Calculated properties

We ran r²SCAN on a 2D sheet of molybdenum(IV) telluride (MoTe₂) and found that its ΔE_f is -0.3 eV/atom.
We ran HSE on the (110) facet of orthorhombic Ti₃Sn (t_film = 5.0 Å) and found that its DOS within ~0.2 eV of E_F is 1.144 states/eV per atom.
When TaNb₃Cr₄B₈ (space group No. 8) is calculated with MACE-MPA-0 (machine-learned potential), the bulk elastic modulus is 281 GPa.
When a neutral hafnium antisite on the cobalt site (site 2 of 3) in Hf₃FeCo₂ (space group No. 164) (supercell of 36 atoms) is calculated with r²SCAN, the avg. 1NN radial relaxation around the defect (+ outward, − inward) is 0.097 Å and the largest displacement of a host atom is 0.101 Å.
We ran r2SCAN+rVV10+SOC on Y₅Sc₄Rh₄ (space group No. 87) and found that its DOS within ~0.4 eV of E_F is 0.936 states/eV per atom.
We ran r²SCAN on the (110) facet of Ti₂TaFe (space group No. 123) (t_film = 8.4 Å) and found that its workfunction is 4.3 eV.
We ran GGA-PBEsol on the (101) facet of Ir₃Si (space group No. 140) (t_film = 6.6 Å) and found that its theoretical bandgap energy is 0.0 eV.
When the (0001) facet of Sc₂Pd₂Sn (space group No. 166) (t_film = 14.7 Å) is calculated with GGA-PBEsol, the γ_surf is 1.4 J m-2.
When the (110) facet of ScNi (space group No. 221) (t_film = 4.4 Å) is calculated with TM (remark: doubtful: it includes the strain energy of another functional's geometry), the γ_surf is 1.6 J m-2.
We ran Hartree-Fock on eulytine (bismuth orthosilicate) and found that its theoretical widest gap in the density of states around E_F is 12.47 eV and its theoretical energy gap between occupied and unoccupied states is 12.47 eV. Measurements on Bi4Si3O12 (I-43d) find an optical gap of 4.35 eV (single crystal, transmission cut-off wavelength).
We ran GGA-PBEsol on LaAl3Si (space group I4mm) and found that its DOS within ~0.4 eV of E_F is 0.465 states/eV per atom.
We ran HSE06+D3(BJ) on a 2D sheet of ThOHCl (space group No. 166) (2-layer) and found that its electron affinity is 3.3 eV.
We ran PET-MAD-S 1.6 (machine-learned potential) on BaRuRhP₂ (space group No. 119) and found that its Hill-averaged shear modulus G_H is 45.85 GPa, its aggregate Young's modulus Y (VRH) is 116.7 GPa, its second-order elastic constant C11 is 188.8 GPa, its second-order elastic constant C12 is 61.71 GPa, its second-order elastic constant C13 is 45.06 GPa and its second-order elastic constant C33 is 115.3 GPa.
We ran GAM on a neutral zirconium vacancy defect (11-fold site) in Zr₆CoSe₂ (space group No. 157) (27-site supercell, all Δμ = 0 relative to the elemental phases) (remark: doubtful: it includes the strain energy of another functional's geometry) and found that its formation enthalpy is 2.5 eV.
We ran MS0 on the (110) facet of PtNiAl₂ (space group No. 225) (t_film = 10.5 Å) and found that its workfunction is 4.9 eV.
When Ni substituting for Zn (site 1 of 3) in MgZn5O6 (space group P-4m2) (1 in 20) is calculated with GGA-PBEsol (remark: doubtful: the moment doesn't fit the electron count, so bands are partly filled on this k-mesh), the net magnetic moment of the simulation cell (spin only) is 2.127 Bohr magnetons and the maximum local spin moment is 1.546 Bohr magnetons.
We ran GGA-PBEsol on Ga2AsSb (space group Pmn21) and found that its cell volume per atom is 25 Å3/atom.
When TaNbCo₃Al₃ (space group No. 99) is calculated with HSE, the DOS within ~0.4 eV of E_F is 0.414 states/eV per atom, the spin polarisation near the Fermi level is 3.74 % and the maximum local spin moment is 2.199 Bohr magnetons.
We ran GGA-PBEsol on MgScZrIr (space group F-43m) (remark: without LO-TO splitting) and found that its highest Γ-point phonon frequency is 306 1/cm.
When Co₂Ga₂Ge (space group No. 164) is calculated with r²SCAN, the DOS within ~0.2 eV of E_F is 0.636 states/eV per atom.
We ran HSE on Ag substituting for Pt (4-fold site) in Sr2IrPt3Al4 (space group C222) (1 in 9) and found that its substitutional energy is 2.4 eV.
When the (10-10) surface of Rb2NaIrBr6 (space group P-3m1) (6.4 Å film) is calculated with PET-OMAD-S+D3(BJ) (machine-learned potential), the γ_surf is 0.2 J m-2.
When the (001) facet of platinum disulphide (PtS₂) (space group No. 227) (t_film = 7.5 Å) is calculated with GGA-PBEsol, the workfunction is 5.5 eV.
We ran r²SCAN on Cu₂Ag₇ (space group No. 162) and found that its mass density is 10.12 g/cm³, its average nearest-neighbor distance is 2.771 Å, its lattice constant a is 4.922 Å, its c lattice constant is 6.902 Å and its average distance d_avg from Cu to the 12 nearest atoms is 2.805 Å.
We ran MS-PBEl on Na₃AgAu₂C₆ (space group No. 12) and found that its m_h* (harmonic average over directions) is 0.988 m_e and its ΔH_mix relative to NaAgC₂ (P4/mmm) and NaAuC₂ (P4/mmm) is -2.334 meV per atom.
We ran HISS on the (11-20) facet of Sc₂CuGa₃ (space group No. 156) (t_film = 8.4 Å) and found that its workfunction is 4.3 eV.
We ran GGA-PBEsol on HfCo₄Ga₃ (space group No. 123) and found that its cell volume per atom is 12 Å3/atom.
When a neutral silicon vacancy defect (site 5 of 8) in SnGe₂Si₄ (space group No. 160) (42-site supercell, all Δμ = 0 relative to the elemental phases) is calculated with LDA (remark: doubtful: it includes the strain energy of another functional's geometry), the formation enthalpy is 1.8 eV.
When the (110) facet of Cu₂SiS₃ (space group No. 36) (t_film = 5.4 Å) is calculated with r²SCAN, the IP is 5.5 eV.
When a neutral lead antisite on the tellurium site (site 2 of 2) in Pb₄SeTe₃ (space group No. 65) (supercell of 32 atoms) is calculated with r2SCAN+rVV10 (remark: doubtful: the moment doesn't fit the electron count, so bands are partly filled on this k-mesh), the net magnetic moment of the simulation cell (spin only) is 1.475 Bohr magnetons and the maximum local spin moment is 0.394 Bohr magnetons.
When the (11-20) facet of TiAuAl (space group No. 194) (t_film = 4.4 Å) is calculated with r²SCAN, the average nearest-neighbor distance is 2.752 Å, the slab thickness d between the centres of the outermost atoms is 2.703 Å and the separation of the closest pair of atoms is 2.738 Å.
When the (11-20) facet of KIrS₂ (space group No. 160) (t_film = 5.5 Å) is calculated with HSE (remark: doubtful: the run may have ended in a false, metastable or unconverged electronic or spin state), the theoretical bandgap energy is 0.0 eV.